Zn2Te3O8 (space group C2/c) was studied in HSE06, corrected for spin-orbit coupling, where its computed bandgap equals 4.80 eV. In experiments on it, the band gap is 3.75 eV (single crystal, optical absorption).
Within vdW-DF3-opt2, eta′-Cu₆Sn₅ is found to have a rigidity modulus μ of the isotropic aggregate of 36.3 GPa, a tensile modulus (isotropic) of 95.4 GPa, an effective isotropic Poisson ratio of 0.313, a C11 of 142 GPa, a C12 of 60.2 GPa and a C13 of 56.6 GPa. Experimentally, it has a shear modulus of 35.9 GPa (ultrasonic pulse-echo), a Young's modulus of 94.4 GPa (ultrasonic pulse-echo) and a Poisson's ratio of 0.31 (ultrasonic pulse-echo).
M'-YTaO4 (space group P2/c) was studied in BEEF-vdW, where its lattice parameter along the a axis equals 5.152 Å, its lattice parameter b equals 5.562 Å, its lattice constant c equals 5.347 Å and its interaxial angle β equals 96.18 degrees. When it is measured, a = 5.295, b = 5.46, c = 5.108 Å (M' monoclinic, 300 K, P2/a setting, powder XRD, on the paper's own axes).
Within RPBE, CsSCN (space group Pnma) (remark: it relaxed far from the starting structure; from a calculation that gave no moduli) is found to have a C11 of 9.8 GPa, a C12 of 1.1 GPa, a C13 of 5.1 GPa, a C33 of 8.4 GPa, a C44 of 1.2 GPa and a C66 of -1.9 GPa.
Within optB88-vdW, monoclinic perovskite BiMnO₃ (space group C2/c, monoclinic) (remark: the same as without the splitting, since it is a metal in optB88-vdW) is found to have a highest Γ-point phonon frequency including LO-TO splitting of 516 cm⁻¹.
Ca3Ga3TaSi2O14 (space group P321) was studied in r²SCANh, where its lattice parameter along the a axis equals 8.091 Å and its lattice constant c equals 4.970 Å. Measurements on it find a = 8.112, c = 4.986 Å (diffraction).
Tl3PS4 (space group Pnma) was studied in r²SCAN, where its cell volume per atom equals 27.7 Å3/atom. When Tl3PS4 (Pnma) is measured, the volume is 26.53 Å³/atom (diffraction).
Within r²SCAN+rVV10, La₂O₂Te (space group I4/mmm, tetragonal) is found to have a cell volume per atom of 22.1 Å3/atom. In experiments on it, the volume is 22.26 Å³/atom (diffraction).